Calculated properties

DFT (PBEsol) predicts that Ni2PtPdGeSi in P4mm, #99 has a volume of 12.9 Å³/atom.

HSE06 hybrid DFT predicts that MgAs2 in I4122, #98 has a volume of 24.2 Å³/atom.

PBEsol+SOC gives Ru2YB2 in I4/mmm, #139 a density of states within about 0.2 eV of the Fermi level of 0.558 states/eV per atom.

EV93 gives BaSe2S in Cc, #9 a mean electronic relative permittivity of 6.944 and a long-wavelength refractive index (mean over directions) of 2.635.

DFT (PBEsol) predicts that Ag4SnSb in P4/mmm has a volume of 19.5 Å³/atom.

r²SCAN+D3(BJ) predicts that PtSnTiS6 in R3, #146 (under 6 GPa pressure) has a volume of 18.4 Å³/atom.

DFT (PBEsol) gives HfGeO4 in Cmmm, #65 a volume of 10.9 Å³/atom. As measured, HfGeO4 (I41/a) has a volume of 10.34 Å³/atom (diffraction).

SCAN gives Sc3SnO in Pm-3m a formation energy of -1.65 eV/atom.

PET-MAD-S 1.6+D3(BJ) (machine-learned potential) predicts that Cd3Zn2S2Te3 in Imm2, #44 (remark: without LO-TO splitting) has a highest zone-center phonon of 296 cm-1.

r2SCAN meta-GGA predicts that Ag4TiTe4 in I-42m has a lowest optical phonon at the zone centre (negative if imaginary) of 30.90 cm⁻¹.

r2SCAN meta-GGA predicts that PdNiB2 in Pmn21 has a volume of 9.2 Å³/atom.

HSE06 hybrid DFT gives Nb2SrBa3O9 in P-3m1, #164 (-1.5% isotropic strain within the (10-10) plane) a lowest optical phonon at the zone centre (negative if imaginary) of -100.2 cm⁻¹.